Computed values

formula & space group & method & K$_{0}$ [GPa] & expt. \\
\hline
Cu3Au-type Pd$_{3}$Sn & - & r2SCAN meta-GGA & 168 & - \\
Hf$_{4}$IrAu & P4/mmm, no. 123 & DFT (PBEsol) & 159 & - \\
Mg$_{2}$Sn$_{4}$Te$_{2}$SSe$_{3}$ & Cm, no. 8 & MACE-MPA-0 (machine-learned potential) & 37 & - \\
Pb$_{2}$Sn$_{2}$SeS$_{2}$Te & Cm, no. 8 & DFT (PBEsol) & 49 & - \\
SrMgO$_{2}$ & P4/mmm, no. 123 & rigid-ion Morse (force field) & 96 & - \\
BaAuSn2Ge & I4mm & HSE06 hybrid DFT & 59 & - \\
SrCa$_{2}$Au & P4mm, no. 99 & DFT (PBEsol) & 26 & - \\
MgLaIr$_{2}$Ge$_{2}$ & P-3m1, no. 164 & SevenNet-l3i5 (machine-learned potential) & 104 & - \\
PtRuTi4Si4 & C2/m & DFT (PBEsol) & 181 & - \\
Ti$_{2}$Nb$_{3}$CN$_{4}$ & P-6m2, no. 187 & r2SCAN meta-GGA & 294 & - \\
BeHg$_{3}$S$_{4}$ & P-43m, no. 215 & DFT (PBEsol) & 68 & - \\
Rb2AuAgTe2 & C2/m & PET-OMAD-S (machine-learned potential) & 13 & - \\
Mg$_{2}$Ge & Pnma, no. 62 & DFT (PBEsol) & 55 & Mg2Ge (Fm-3m): bulk modulus = 54.6 GPa (single crystal, from measured single-crystal elastic constants) \\
LaYCN$_{2}$O$_{2}$ & P3m1, no. 156 & SevenNet-l3i5 (machine-learned potential) & 110 & - \\
TiIrAl & P-62m & MACE-MPA-0 (machine-learned potential) & 165 & - \\
Mg$_{4}$AgAl & I422, no. 97 & DFT (PBEsol) & 53 & - \\